First-principles data

* IrSb3 (Im-3): HSE06 computed VBM–CBM gap 0.7 eV
* monoclinic CuScW<sub>2</sub>O<sub>8</sub> (No. 12): HSE06 computed VBM–CBM gap 4.0 eV
* hexagonal gallium phosphide: HSE06 computed VBM–CBM gap 2.2 eV; vs experimental value: GaP (wurtzite, P63mc): band gap = 2.13 eV (nanostructure, 4 K)
* tetragonal SrAc<sub>2</sub>S<sub>4</sub> (No. 122): HSE06 computed VBM–CBM gap 3.4 eV
* monoclinic Ge<sub>2</sub>SiO<sub>6</sub> (No. 8): r2SCAN+rVV10 computed VBM–CBM gap 3.3 eV
* monoclinic calcium diantimonide (No. 11): HSE06 computed VBM–CBM gap 0.0 eV; vs experimental value: band gap = 0 eV (a metal, no gap)
* trigonal Li<sub>5</sub>Mg<sub>3</sub>MoO<sub>8</sub>F (No. 157): HSE06 computed VBM–CBM gap 3.9 eV
* orthorhombic rubidium cyanate (No. 46): HSE06 computed VBM–CBM gap 6.2 eV
* tetragonal RbCdInSb<sub>2</sub> (No. 119): HSEsol computed VBM–CBM gap 0.0 eV
* tetragonal La<sub>2</sub>HfN<sub>2</sub>Te<sub>2</sub> (No. 139): HSE06 computed VBM–CBM gap 1.2 eV
* triclinic Tl<sub>2</sub>AgBSe<sub>4</sub> (No. 2): HSE06 computed VBM–CBM gap 1.6 eV
* triclinic KBS<sub>2</sub>O<sub>8</sub> (No. 1): HSE06 computed VBM–CBM gap 7.5 eV
* (As4S4)(NH3)2 (C2): r2SCAN+D4 computed VBM–CBM gap 2.2 eV
* KTaO2 (R-3m): r2SCAN+rVV10 computed VBM–CBM gap 1.7 eV
* rhombohedral CsGeF<sub>3</sub> (No. 160): HSE06 computed VBM–CBM gap 4.9 eV
* orthorhombic BiIrSe<sub>3</sub> (No. 62): HSE06 computed VBM–CBM gap 0.9 eV
* orthorhombic WIrSi (No. 62): r2SCAN computed VBM–CBM gap 0.0 eV
* orthorhombic Nd<sub>2</sub>Mn<sub>2</sub>CuGe<sub>4</sub> (No. 21): r2SCAN (remark: 4f levels left out) computed VBM–CBM gap 0.0 eV
* Na3AuTe (P4/nmm): HSE06 computed VBM–CBM gap 0.0 eV
* LuAlF6 (C2221): r2SCAN computed VBM–CBM gap 7.9 eV
* tetragonal CsFeF<sub>4</sub> (No. 129): r2SCAN+U computed VBM–CBM gap 3.6 eV
* monoclinic MgBe<sub>3</sub>SiC<sub>3</sub> (No. 11), start: r²SCAN: GW (G₀W₀@r2SCAN) computed VBM–CBM gap 2.7 eV
* tetragonal K<sub>2</sub>Ag(CN)<sub>2</sub> (No. 139): HSE06 computed VBM–CBM gap 0.0 eV
* orthorhombic vanadium(III) oxyfluoride (No. 31): r2SCAN+rVV10 computed VBM–CBM gap 0.0 eV
* monoclinic PdAsS (No. 15): HSE06 computed VBM–CBM gap 1.4 eV
* cubic dipotassium molybdate (No. 227): DD-r2SCANH with spin-orbit coupling computed VBM–CBM gap 8.3 eV
* Cd(OH)2 (Pna21): HSE06 computed VBM–CBM gap 3.4 eV; vs experimental value: Cd(OH)2 (P-3m1): band gap = 4.45 eV (nanostructure, 40 nm, optical absorption)
* cubic MgMnHg<sub>2</sub> (No. 225): r2SCAN computed VBM–CBM gap 0.0 eV
* monoclinic CeY<sub>3</sub>S<sub>6</sub> (No. 11): r2SCAN computed VBM–CBM gap 0.5 eV
* cubic potassium hexafluoronickelate(IV) (No. 225): r2SCAN+rVV10 computed VBM–CBM gap 2.5 eV
* V4W3Ir5 (P4/mmm): r2SCAN computed VBM–CBM gap 0.0 eV
* CsTmS2 (R-3m): r2SCAN+rVV10 (remark: 4f levels left out) computed VBM–CBM gap 2.4 eV